First-principles data

crystal  symmetry  system  theory  remark  result  experiment
Sr2RuH6(1 1 0) surface  Fm-3m, cubic  film 10.6 angstroms in thickness  r2SCAN  -  electron affinity 1.7 eV  -
Ni8Cu3(1 0 0) surface  C2/m, monoclinic  film 3.8 angstroms in thickness  r2SCAN  -  average DOS within approximately ±0.2 eV of the Fermi level 0.983 states/eV per atom; DOS spin polarization near EF -66.60 %; maximum site-projected spin moment 0.843 μB  -
Nb4NiInC2  P-6m2, hexagonal  neutral Nb self-interstitial (Nb(i)), 32-atom cell, chemical potentials of the pure elements  HSE06  doubtful: it includes the strain energy of another functional's geometry  defect formation energy 7.5 eV  -
Cs2PuO2Cl4  C2/m, monoclinic  -  PBEsol  -  minimum nearest-neighbour distance 1.751 Å  -
TiPtSe4  C2/m, monoclinic  2D form, 3L  HSE06+D3  -  electron affinity 4.7 eV  -
HfSeTe  P1, triclinic  neutral Se monovacancy (V(Se)) (site 1 of 5), 30-atom supercell  r2SCAN+D3(BJ)  -  average DOS within approximately ±0.4 eV of the Fermi level 0.347 states/eV per atom  -
Ag3Al(0 0 1) surface  C2/c, monoclinic  film 11.7 angstroms in thickness  r2SCAN  -  surface energy γ 0.9 J/m²  -
Li3Tl  Fm-3m, cubic  neutral Li monovacancy (V(Li)) (next to 8 Li), Li-rich case, periodic cell with 32 atoms  BLYP  doubtful: it includes the strain energy of another functional's geometry  defect formation energy 0.6 eV  -
ordered Rb0.5K0.5Cl(1 1 0) surface  Fm-3m, cubic  film 8.1 angstroms in thickness  OFR2  doubtful: it includes the strain energy of another functional's geometry  surface energy γ 0.2 J/m²  -
Co2AlSi  -  (110)-cut slab, thickness ≈ 8 Å, indices referred to the ordered cell, Zn substituted for the outermost Al  HSE06  doubtful  work function 4.7 eV  -
NiNbO4(1 1 0) surface  I41md, tetragonal  film 9.3 angstroms in thickness  PBEsol  -  surface energy γ 0.8 J/m²  -
Sc2AgGa  Fm-3m, cubic  Pt-for-Ga substitution (Pt(Ga)), 1/8 substitution  rMS-RPBEl  doubtful: it includes the strain energy of another functional's geometry  energy of substitution -1.3 eV  -
LuScB2O6  R-3  neutral Sc vacancy, 40-atom cell  PBEsol  -  net μ_spin per cell 2.983 μB; maximum site-projected spin moment 0.199 μB  -
YIn2GaAl3N7  Cm, monoclinic  -  r2SCAN  -  volume 13 Å³/atom  -
TaMo2B2  P4/mbm, tetragonal  C-for-B substitution (C(B)), 1/12 substitution  PET-OMat-S (machine-learned potential)  -  energy of substitution 1.8 eV  -
IrAl3  Pnma, orthorhombic  In-for-Al substitution (In(Al)) (site 1 of 2), 1/24 substitution  HSE06  doubtful: it includes the strain energy of another functional's geometry  energy of substitution 0.8 eV  -
Sc2S3  Fddd  (100) surface, 3.7 Å film  r2SCAN+rVV10  -  surface energy γ 1.0 J/m²  -
Pt2Ni3Cu2Al7  Amm2, orthorhombic  -  PBEsol  -  ΔEf -0.6 eV per atom  -
Zr2WSi2  P4/mbm, tetragonal  -  HSE06  -  ΔEf -0.8 eV per atom  -
L21 ErAg2In(1 1 0) surface  -  film 7.3 angstroms in thickness  PBEsol  -  total magnetic moment per atom 0.6 μB/atom  -
La2Pd4AgSi3  P-4m2, tetragonal  Sb-for-Si substitution (Sb(Si)) (4-fold site), 1/12 substitution  BEEF-vdW  -  average DOS within approximately ±0.4 eV of the Fermi level 0.586 states/eV per atom  -
Ni2GaP(0 0 1) surface  P21/c, monoclinic  film 7.8 angstroms in thickness  r2SCAN  -  average DOS within approximately ±0.2 eV of the Fermi level 0.516 states/eV per atom  -
BaInGe(11-20) surface  P3m1, trigonal  film 9.1 angstroms in thickness  mBEEF  -  average DOS within approximately ±0.2 eV of the Fermi level 0.594 states/eV per atom  -
Ru4Co5  I4/mmm, tetragonal  -  MS1  -  average DOS within approximately ±0.4 eV of the Fermi level 0.991 states/eV per atom; DOS spin polarization near EF 0.83 %; maximum site-projected spin moment 1.777 μB  -
chalcopyrite CuBS2  -  Co-for-Cu substitution (Co(Cu)), 1/8 substitution  LDA  doubtful  calculated largest energy gap near the Fermi level 0.659 eV  CuBS2 (I-42d): optical gap = 3.61 eV (at an unstated temperature, by diffuse reflectance, on a powder)
Cr2TiO4  C2/c, monoclinic  -  r2SCAN  -  cell parameter a 8.088 Å; b-axis length 8.039 Å; length of lattice vector c 6.720 Å  -
Cr2Rh3  I4/mmm, tetragonal  -  PBEsol  without LO-TO splitting  top zone-centre optical mode 293 cm-1  -
TiNbGaC  P-6m2, hexagonal  neutral C self-interstitial (C(i)), 32-atom cell, chemical potentials of the pure elements  r2SCAN  -  defect formation energy 2.5 eV  -
LaLuO3  C2/m, monoclinic  -  MACE-MPA-0 (machine-learned potential)  -  ΔEf -3.6 eV per atom  -
Fe(0 0 1) surface  Fm-3m, cubic  film 3.4 angstroms in thickness  PBEsol  -  surface energy γ 2.8 J/m²  Fe (phase not stated): mean surface energy = 2 J/m² (at elevated temperature)
Mg3Zn2In(1 1 0) surface  P4/mmm, tetragonal  film 9.2 angstroms in thickness  r2SCAN  -  average nearest-neighbor distance 2.851 Å; vertical distance between the film's topmost and bottommost nuclei 7.849 Å; minimum nearest-neighbour distance 2.777 Å  -
Fe3PtNi12  Pmmm, orthorhombic  -  r2SCAN  -  average DOS within approximately ±0.4 eV of the Fermi level 0.769 states/eV per atom; DOS spin polarization near EF -61.82 %; maximum site-projected spin moment 3.191 μB  -